Simulation summary

When unstrained Ga2O3 (C2/m) is measured, the volume is 10.44 Å³/atom (273 K, diffraction). According to r²SCAN+D3(BJ), gallium(III) oxide (Ga2O3) (space group Pnma, #62) (+0.75% uniaxial strain parallel to [100]) has a volume of 11.3 A^3/atom.